Simulation summary

rhombohedral BaMgC2O6 [R-3c], at 8 GPa
functional: r²SCAN+D4
theoretical bandgap: 4.91 eV

B2 IrAl [Pm-3m]
functional: r²SCAN+rVV10
volume: 13.4 Å3/atom

Ga2SeTe2, two-dimensional (2D) nanosheet
functional: DFT (PBE)
mean NN distance: 2.754 Å
distance between the outermost atomic planes: 6.547 Å
unit-cell parameter a: 3.892 Å
Ga-site bond length averaged over the 6 nearest neighbours: 2.781 Å

CdGe2ZnO4 [P4mm], at 3 GPa
functional: rev-vdW-DF2
volume: 13.4 Å3/atom

monoclinic ordered W0.25Mo0.75 [P2/m], +0.75% biaxial strain in the (001) plane
functional: DFT (PBEsol)
unit-cell parameter a: 2.741 Å
unit cell dimension b: 4.467 Å
unit-cell parameter c: 5.172 Å
crystal density: 12.57 g cm⁻³
mean NN distance: 2.699 Å
shortest Mo–X distance (X in the first shell): 2.697 Å

tetragonal Ta5Ge3 [I4/mcm], -1% biaxial strain in the (001) plane
functional: r2SCAN meta-GGA
N(E) within ~0.4 eV of E_F: 0.345 states/eV per atom
strain energy per atom: 4.344 meV atom⁻¹
mean in-plane stress σ_∥ (positive = tensile): -4.172 GPa

rhombohedral SrAg4PSb [R3m]
functional: r2SCAN meta-GGA
N(E) within ~0.2 eV of E_F: 0.136 states/eV per atom

hexagonal HfB2 [P6/mmm], on the lattice of TaB2
functional: MACE-MPA-0 (machine-learned potential)
lowest q = 0 optical phonon frequency ν_opt (minus sign if imaginary): 442.4 cm^-1

PbO, two-dimensional (2D) nanosheet
functional: DFT (PBEsol)
conduction band minimum below the vacuum level: 2.04 eV

NbV3O8 [Cmmm], +3.38% shear strain between [001] and [010]
functional: r2SCAN meta-GGA
net spin moment: 0.33 μ_B/atom

GeSb2S4, sheet, -1.2% uniaxial strain in its plane, at right angles to a shortest lattice vector
functional: r²SCAN+rVV10
remark: doubtful
ionization potential: 5.13 eV

trigonal Ti2Ni2Cu2Al9 [P3m1]
functional: r2SCAN meta-GGA
volume: 15.4 Å3/atom

wurtzite CdS [P63mc]
functional: DFT (PBEsol)
crystal density: 4.855 g cm⁻³
mean NN distance: 2.521 Å
unit-cell parameter a: 4.124 Å
unit-cell parameter c: 6.710 Å
closest interatomic contact involving cadmium: 2.521 Å
experiment: density 4.82 g/cm³ (300 K), a = 4.137, c = 6.716 Å (hexagonal)

tetragonal TiTa4Ru5 [P4/mmm]
functional: PET-OMAD-S (machine-learned potential)
lowest q = 0 optical phonon frequency ν_opt (minus sign if imaginary): 45.73 cm^-1

RbC8 [P6/mmm], -1% biaxial strain in the (0001) plane
functional: PBE+D3
N(E) within ~0.2 eV of E_F: 0.233 states/eV per atom
mean in-plane stress σ_∥ (positive = tensile): -6.756 GPa

BiSbTe3, two-dimensional (2D) nanosheet
functional: RPBE
remark: doubtful
conduction band minimum below the vacuum level: 4.37 eV

HfV5CN5 [P3m1], -1.2% biaxial strain in the (0001) plane
functional: LAK
N(E) within ~0.4 eV of E_F: 0.602 states/eV per atom

monoclinic ordered MoS1.5Se0.5 [P21/m], -2.4% biaxial strain in the (001) plane
functional: HSE06@PBE
theoretical lowest direct bandgap: 1.706 eV

rhombohedral NaYO2 [R-3m]
functional: DFT (PBE)
volume: 14.1 Å3/atom
experiment: NaYO2 (C2/c): volume 13.62 Å³/atom (diffraction)

monoclinic SnPbGe2Si16 [Pm], +3% biaxial strain in the (001) plane
functional: GFN1-xTB (tight binding)
volume: 24.5 Å3/atom

tetragonal Mn3O2F4 [P42/mnm]
functional: PBE+U
enthalpy of formation: -2.55 eV/atom

spinel ZnCr2S4 [Fd-3m]
functional: HSE06 hybrid DFT
net spin moment: 0.86 μ_B/atom
experiment: saturation moment per atom 0.8571 μB (single crystal, in a saturating field, 1.5 K, pulsed-field magnetisation)

La2LuAlO6 [C2/m], -0.8% uniaxial strain along [001]
functional: HSE06@PBE
theoretical lowest direct bandgap: 6.224 eV

rhombohedral Cs2TeCl3Br3 [R3m]
functional: PET-OMAD-S+D3(BJ) (machine-learned potential)
remark: without LO-TO splitting
maximum zone-center phonon frequency (no LO-TO splitting): 258 cm^-1

trigonal GaAlNSb [P3m1]
functional: DFT (PBE)
enthalpy of formation: -0.25 eV/atom

orthorhombic Ag6Cu6Sn3Sb [Pmm2], -4.5% biaxial strain in the (001) plane, other dimensions held
functional: DFT (PBEsol)
remark: doubtful
N(E) within ~0.4 eV of E_F: 0.238 states/eV per atom
strain energy per atom: 58.68 meV atom⁻¹

tetragonal FePd6Au [P4/mmm], +1% biaxial strain in the (110) plane
functional: DFT (PBE)
theoretical bandgap: 0.00 eV

VMoN2 [P-6m2]
functional: DFT (PBE)
volume: 9.4 Å3/atom

InAlN2 [P3m1], at 10 GPa
functional: DFT (PBEsol)
lowest q = 0 optical phonon frequency ν_opt (minus sign if imaginary): 133.7 cm^-1

cubic Ca2ZrHfO6 [Fm-3m], on the lattice of Sr2ZrHfO6
functional: DFT (PBE)
harmonic average of the effective mass of holes over crystal directions: 1.278 m0

AlPO4 tridymite [P63mc], +2.4% biaxial strain in the (0001) plane
functional: DFT (PBE)
mean in-plane stress σ_∥ (positive = tensile): 5.029 GPa

rock-salt NaBr [Fm-3m]
functional: optB88-vdW
compression modulus: 23 GPa
experiment: bulk modulus 19.9 GPa (298 K)